Benchmark for BaAl2Si3O4N4 (Cmc21)

Volume: calculated: r2SCAN meta-GGA 13.15 Å³/atom | expt.: 13.14 Å³/atom (298 K, diffraction)